According to r2SCAN+U, Nd₈Cr₇RuO₂₄ (space group P1̄) has a shear modulus of 88 GPa and a Young's modulus of 228 GPa.
At the r2SCAN meta-GGA level, Sm2Cr2C3 (space group C2/m) (remark: 4f moments left out) shows a net moment of 0.00 μB per atom.
According to HSE06 hybrid DFT, Sr₂La₈GeSi₅O₂₆ (space group P1) has a calculated band gap of 6.27 eV.
According to r2SCAN meta-GGA, Ti3O4 (space group I4/mmm) has a bulk modulus of 233 GPa.
In the lab, Ag3AsO4 (P-43n) shows a formation enthalpy of -634 kJ/mol (cubic, 298 K). According to HSE06 hybrid DFT, trisilver arsenate (Ag₃AsO₄) (space group P4̄3n) has an energy of formation of -0.68 eV per atom.
According to r2SCAN meta-GGA, AcPtAl (space group Pnma) has an energy of formation of -1.03 eV per atom.
According to HSEsol, BaCu₂Te₂ (space group Pnma) has a volume of 25.1 Å³ per atom.
At the HSE06 hybrid DFT level, MgTiN₂ (space group I4₁/amd) shows a calculated band gap of 0.75 eV.
At the r2SCAN meta-GGA level, the neutral S vacancy in sodium metathioantimonite (NaSbS₂) (space group C2/m) shows a change of the net moment by a vacancy of 0.00 μB.
Experiment gives Bi2MnSe4 (C2/m) an ordered moment of 3.45 μB (single crystal, for Mn, 4.2 K, single-crystal neutron diffraction). At the r2SCAN+rVV10 level, Bi2MnSe4 (space group R-3m) (remark: the magnetic order is undecided) shows a largest atomic moment of 4.45 μB, a magnetisation of 0.31 T and a lead of parallel spins over the best other order of -1 meV per magnetic atom.
According to r2SCAN meta-GGA, CaMg₂F₆ (space group P3̄1m) has an energy of formation of -3.95 eV per atom.
At the HSE06 hybrid DFT level, holmium orthotantalate (HoTaO₄) (space group P2/c) (remark: 4f moments left out) shows a net moment of 0.00 μB per atom.
According to r2SCAN meta-GGA, CsAg2In (space group Pmmn) has a net moment of 0.00 μB per atom.
At the r2SCAN meta-GGA level, the (110) MgGa₂SnN₄ surface (space group I4̄) shows a surface energy of 2.15 J/m².
According to r2SCAN meta-GGA, interstitial F in Ca2GdO3 (space group P-3m1) has a binding energy of one added F atom of 4.05 eV, a volume that one added F atom takes up of 17.2 Å³ and a change of the cell's net moment with one F atom added of 0.35 μB.
At the HSE06 hybrid DFT level, magnesium dicarbide (MgC₂) (space group P4₂/mnm) shows a calculated least direct gap of 3.94 eV.